{"compound": "CaCu5-type YCu₅", "method": "r2SCAN", "enthalpy of formation [eV per atom]": -0.20}
{"compound": "B2 PdCu", "space_group": "Pm-3m", "method": "r2SCAN", "enthalpy of formation [eV per atom]": -0.13, "observed": "formation enthalpy = -25.3 kJ/mol"}
{"compound": "cubic GeIn", "space_group": "Pm-3m", "method": "PBEsol", "enthalpy of formation [eV per atom]": 0.19}
{"compound": "InGa2AlP4", "space_group": "I-42m", "method": "PBEsol", "enthalpy of formation [eV per atom]": -0.39}
{"compound": "hexagonal LaCuSi", "space_group": "P6₃/mmc", "method": "LDA", "enthalpy of formation [eV per atom]": -0.60}
{"compound": "Sc2BAlN4", "space_group": "R3m", "method": "PET-MAD-S 1.6 (machine-learned potential)", "enthalpy of formation [eV per atom]": -1.04}
{"compound": "tetragonal NiCuAl₂", "space_group": "P4/mmm", "method": "LDA", "enthalpy of formation [eV per atom]": -0.49}
{"compound": "TiAgAl2", "space_group": "P4/mmm", "method": "PET-MAD-S 1.6 (machine-learned potential)", "enthalpy of formation [eV per atom]": -0.26}
{"compound": "trigonal MoZr₂C₂N", "space_group": "P3m1", "method": "PBEsol", "enthalpy of formation [eV per atom]": -0.85}
{"compound": "hexagonal Ti₂ScN", "space_group": "P6₃/mmc", "method": "LDA", "remark": "doubtful: it includes the strain energy of another functional's geometry", "enthalpy of formation [eV per atom]": -1.11}
{"compound": "cubic K₄I₃Cl", "space_group": "Pm-3m", "method": "PBE", "enthalpy of formation [eV per atom]": -1.67}
{"compound": "zinc-blende CdS", "space_group": "F-43m", "method": "r2SCAN", "enthalpy of formation [eV per atom]": -0.79, "observed": "formation enthalpy = -148 kJ/mol (give or take 0.022, at 298 K, by oxide melt solution calorimetry)"}
{"compound": "L12 Zr₃Al", "method": "revPBE", "enthalpy of formation [eV per atom]": -0.30}
{"compound": "rhombohedral Si₅Sn", "space_group": "R32", "method": "PET-MAD-S 1.6 (machine-learned potential)", "enthalpy of formation [eV per atom]": 0.64}
{"compound": "RuRh3", "space_group": "Pm-3m", "method": "r2SCAN", "enthalpy of formation [eV per atom]": 0.04}
{"compound": "tetragonal LiMg₂P₂", "space_group": "I4/mmm", "method": "r2SCAN+rVV10", "enthalpy of formation [eV per atom]": -0.45}
{"compound": "trigonal Ga₃N₂P", "space_group": "P3m1", "method": "r2SCAN", "enthalpy of formation [eV per atom]": -0.35}
{"compound": "tetragonal HfZr₂N₃", "space_group": "I4/mmm", "method": "PBEsol", "enthalpy of formation [eV per atom]": -1.92}
{"compound": "trigonal Pt₂Si₃", "space_group": "P-3m1", "method": "LDA", "remark": "doubtful: it includes the strain energy of another functional's geometry", "enthalpy of formation [eV per atom]": -0.36}
{"compound": "cubic Mo₃Cu", "space_group": "Pm-3m", "method": "LDA", "enthalpy of formation [eV per atom]": 0.18}
{"compound": "orthorhombic WMoNSi", "space_group": "Pmm2", "method": "r2SCAN", "enthalpy of formation [eV per atom]": -0.12}
{"compound": "tetragonal GaAl₂AsN₄", "space_group": "I-42m", "method": "PET-MAD-S 1.6 (machine-learned potential)", "enthalpy of formation [eV per atom]": -0.58}
{"compound": "Ca2BeN2", "space_group": "I4/mmm", "method": "PET-OMat-S (machine-learned potential)", "enthalpy of formation [eV per atom]": -1.03}
{"compound": "tetragonal GaBP₂", "space_group": "P-4m2", "method": "PBEsol", "enthalpy of formation [eV per atom]": -0.21}
{"compound": "trigonal Ti₄Al₂CN", "space_group": "P-3m1", "method": "PBE", "enthalpy of formation [eV per atom]": -0.98}
{"compound": "rock-salt TiC", "method": "PBE", "enthalpy of formation [eV per atom]": -0.89, "observed": "formation enthalpy = -184.1 kJ/mol (298.15 K, oxygen bomb calorimetry)"}
{"compound": "tetragonal InAl₂P₂As", "space_group": "I-4m2", "method": "LDA", "enthalpy of formation [eV per atom]": -0.42}
{"compound": "RbInSe2", "space_group": "R-3m", "method": "LDA", "remark": "doubtful: it includes the strain energy of another functional's geometry", "enthalpy of formation [eV per atom]": -0.85}
{"compound": "rhombohedral HfTiC", "space_group": "R3m", "method": "LDA", "enthalpy of formation [eV per atom]": -0.68}
{"compound": "tetragonal Ti₂Mo₂CN", "space_group": "I-4m2", "method": "PBEsol", "enthalpy of formation [eV per atom]": -0.68}
{"compound": "tetragonal RuSiO₄", "space_group": "I4₁md", "method": "LDA", "enthalpy of formation [eV per atom]": -2.20}
{"compound": "trigonal LaCd₂Ge₂", "space_group": "P-3m1", "method": "r2SCAN", "enthalpy of formation [eV per atom]": -0.43}